Calculations on rhombohedral GaB$_3$N$_2$As$_2$ (R3m, #160) with LAK yield a density of states within about 0.2 eV of the Fermi level of 0.030 states/eV per atom.

Calculations on MgCdSe2 (P3m1) with GGA-PBEsol yield a density of 4.497 g/cm³, a mean distance to the nearest neighbour of 2.592 Å, a lattice constant a of 4.265 Å, a lattice constant c of 6.906 Å and a mean distance from the Se site to its 4 nearest neighbours of 2.605 Å.

With GGA-PBEsol, we obtain for monoclinic Sn$_2$Ge$_3$Si$_3$ (Cm, #8) a volume of 24.3 Å³/atom.

With LDA, we obtain for rhombohedral ZrSiC$_2$ (R3m, #160) (remark: doubtful: the cell is unstable against strain in DFT) an elastic constant C11 of 300.0 GPa, an elastic constant C12 of 97.43 GPa, an elastic constant C13 of 102.3 GPa, an elastic constant C33 of 384.4 GPa and an elastic constant C44 of -17.87 GPa.

Calculations on orthorhombic Sb$_2$WO$_6$ (Aea2, #41) (-1% isotropic strain within the (010) plane) with PET-OMat-S (machine-learned potential) (remark: doubtful: it relaxed to a cell whose proportions differ from the given one's by over 8%) yield an energy relative to the unstrained cell of 1.489 meV/atom and a mean in-plane stress, positive in tension of -1.718 GPa.

With GGA-PBE, we obtain for tetragonal Cs$_2$PbSnI$_6$ (P4/m, #83) (-2.4% isotropic strain within the (001) plane) a computed band gap of 0.56 eV. When Cs2PbSnI6 (alloy, Pnma) is measured, the band gap is 1.35 eV (film, optical absorption onset).

Calculations on orthorhombic InTe (indium monotelluride) (Pnnm, #58) with LDA yield a volume of 29.5 Å³/atom. As measured, InTe (Fm-3m) has a volume of 29.22 Å³/atom (diffraction).

Calculations on ScBN2 (P3m1) (on the lattice of InBN2) with vdW-DF yield a hole mass (harmonic mean over directions) of 1.186 m_e.

With GGA-PBEsol, we obtain for orthorhombic CoNi$_3$Si$_8$ (Pmmm, #47) (pressure: 15 GPa) (remark: doubtful) a density of states within about 0.4 eV of the Fermi level of 0.144 states/eV per atom.

With r²SCAN, we obtain for hexagonal Sc$_2$In (P6$_3$/mmc, #194) (-3.6% isotropic strain within the (10$\bar{1}$0) plane) a density of states within about 0.2 eV of the Fermi level of 1.194 states/eV per atom, an energy relative to the unstrained cell of 26.07 meV/atom and a mean in-plane stress, positive in tension of -5.266 GPa.

With r²SCAN, we obtain for monoclinic Hf$_2$Ti$_3$N$_5$ (C2/m, #12) a volume of 10.4 Å³/atom.

With GGA-PBEsol, we obtain for trigonal Cd$_4$As$_2$S (P3m1, #156) (-3% isotropic strain within the (0001) plane) a density of states within about 0.2 eV of the Fermi level of 0.134 states/eV per atom, an energy relative to the unstrained cell of 17.60 meV/atom and a mean in-plane stress, positive in tension of -3.026 GPa.

Calculations on In5AlP2As4 (Pm) (-1.6% biaxial strain in the (001) plane) with GGA-PBE yield an energy relative to the unstrained cell of 5.188 meV/atom and a mean in-plane stress, positive in tension of -1.966 GPa.

With GGA-PBE, we obtain for CaPb9Co2 (P6/mmm) a net magnetic moment of 0.15 μB/atom.

With GGA-PBEsol, we obtain for monoclinic Au$_2$PdSn (C2/m, #12) (pressure: 0.5 GPa) a volume of 17.9 Å³/atom.

With GGA-PBEsol, we obtain for monoclinic TiPt$_3$Si$_4$ (Pm, #6) (-2.25% isotropic strain within the (001) plane) (remark: doubtful: the average over energy may be far from the value at the Fermi level itself, and can even change the other way) a density of states within about 0.2 eV of the Fermi level of 0.571 states/eV per atom.